DFT results

When NaBeSb [P6<sub>3</sub>/mmc] is calculated with r2SCAN+rVV10, the mean atomic volume is 22.7 Å³ per atom. Measurements on NaBeSb (P63/mmc) find a volume of 23.10 Å³/atom (diffraction).

When RbNbSe<sub>2</sub> [P6<sub>3</sub>/mmc] is calculated with r2SCAN+rVV10, the mean atomic volume is 23.7 Å³ per atom.

When Cu<sub>4</sub>Ga<sub>3</sub>AlTe<sub>8</sub> [P-4] is calculated with r2SCAN+rVV10, the mean atomic volume is 26.9 Å³ per atom.

When LiCa<sub>7</sub>Mg<sub>16</sub>F<sub>48</sub> [P2] is calculated with r2SCAN0, the mean atomic volume is 12.7 Å³ per atom.

When WB<sub>2</sub>S<sub>4</sub> [P-6] is calculated with r2SCAN+rVV10, the mean atomic volume is 16.2 Å³ per atom.

When ThAl<sub>3</sub> [P6<sub>3</sub>/mmc] is calculated with r²SCAN, the mean atomic volume is 21.2 Å³ per atom.

We ran r2SCAN+U on CoScAlO4 [P2/m] and found that its mean atomic volume is 10.8 Å³ per atom.

When Cs2PbSnTe4 [P-1] is calculated with r2SCAN+rVV10, the mean atomic volume is 44.2 Å³ per atom.

We ran r²SCAN on Lu17Ga18HfO53N [P3m1] and found that its mean atomic volume is 11.9 Å³ per atom.

We ran r2SCAN+rVV10 on CdZn<sub>3</sub>O<sub>4</sub> [Pmn2<sub>1</sub>] and found that its mean atomic volume is 12.7 Å³ per atom.

When Ba<sub>2</sub>YAlO<sub>5</sub> [P2<sub>1</sub>/m] is calculated with r²SCAN, the mean atomic volume is 16.1 Å³ per atom.

When Ag13Cu4Te3I15 [Pmm2] is calculated with r2SCAN+rVV10, the mean atomic volume is 31.9 Å³ per atom.

When Zn<sub>3</sub>Re<sub>4</sub>Si<sub>5</sub>O<sub>6</sub>N<sub>10</sub> [R3m] is calculated with GGA-PBEsol, the mean atomic volume is 9.7 Å³ per atom.

When lead monoxide (PbO) [P4/n] is calculated with HSE06+D3, the mean atomic volume is 20.9 Å³ per atom. In experiments on PbO (P4/nmm), the volume is 19.64 Å³/atom (2 K, diffraction).

We ran r2SCAN+rVV10 on NaV3O8 [P21/m] and found that its mean atomic volume is 12.7 Å³ per atom. As measured, it has a volume of 14.65 Å³/atom (diffraction).

We ran r2SCAN+D4 on Te3S2O15 [P21/m] and found that its mean atomic volume is 12.8 Å³ per atom.